BaSrBiTaO6 [Cm] by LC-ωPBE+SOC → calculated minimum direct band gap 8.256 eV
ordered GaP0.8Sb0.2 [Imm2, #44], -0.5% (100) biaxial strain by HSE06 hybrid DFT → calculated minimum direct band gap 1.404 eV, total energy per atom referenced to zero strain 0.604 meV per atom, average in-plane stress (tensile positive) -0.893 GPa
BaCa2Sb2 [P-3m1, #164] by HSE06 hybrid DFT → calculated minimum direct band gap 2.173 eV
LiZrRhPb [F-43m, #216], with the lattice vectors of LiZrRhSn by BEEF-vdW → calculated minimum direct band gap 1.741 eV
ordered Mg0.2Cd0.4Zn0.4O [R3m, #160], -1% (10-10) biaxial strain by HISS → calculated minimum direct band gap 2.615 eV, total energy per atom referenced to zero strain 1.595 meV per atom, average in-plane stress (tensile positive) -1.900 GPa
kesterite Cu2ZnSnSe4 [I-4], +1.5% shear strain between [110] and [001] by HSE06 hybrid DFT → calculated minimum direct band gap 0.887 eV, total energy per atom referenced to zero strain 0.626 meV per atom, stress in shear 0.561 GPa; vs lab value: unstrained Cu2ZnSnSe4 (I-4): band gap = 1.0 eV
ordered Ga0.25Al0.75N [P3m1, #156] by GLLB-SC → calculated minimum direct band gap 5.290 eV; vs lab value: Ga0.25Al0.75N (alloy, wurtzite, P63mc): band gap = 5.25 eV (film, 300 K, deep-UV photoluminescence)
ordered Cd0.25Zn0.75Te [R3m, #160], +1.5% axial strain in the [11-20] direction by TM → calculated minimum direct band gap 1.183 eV